In the lab, unstrained CdSe (P63mc) shows a volume of 28.05 Å³/atom (diffraction). With GGA-PBEsol, we obtain for wurtzite CdSe [P63mc] (-2% biaxial strain in the (0001) plane) a volume of 28 Å³ per atom.
In experiments on unstrained PbS (Fm-3m), the volume is 25.86 Å³/atom (120 K, diffraction). Calculations on galena (PbS) [Fm-3m] (+1% biaxial strain in the (001) plane) with GGA-PBEsol yield a volume of 26 Å³ per atom.
In the lab, unstrained AlAs (F-43m) shows a volume of 22.67 Å³/atom (diffraction). With GGA-PBEsol, we obtain for aluminium arsenide (under uniaxial strain of -1% in the [111] direction) a volume of 23 Å³ per atom.
Calculations on Ti2PtAl [P3m1] with EAM (force field) (remark: doubtful: it relaxed to a cell whose proportions differ from the given one's by over 8%) yield a volume of 17 Å³ per atom.
In the lab, AgInO2 (R-3m) shows a volume of 14.63 Å³/atom (diffraction). With PET-MAD-S 1.6+D3(BJ) (machine-learned potential), we obtain for delafossite silver indium oxide a volume of 15 Å³ per atom.
As measured, SnO2 (P42/mnm) has a volume of 11.91 Å³/atom (diffraction). Calculations on fluorite-type SnO2 [Fm-3m] with BLYP yield a volume of 12 Å³ per atom.
In experiments on ZnTe (F-43m), the volume is 28.22 Å³/atom (diffraction). Calculations on zinc telluride with LDA yield a volume of 27 Å³ per atom.
Calculations on Heusler LuPd2Pb with GGA-PBEsol yield a volume of 19 Å³ per atom.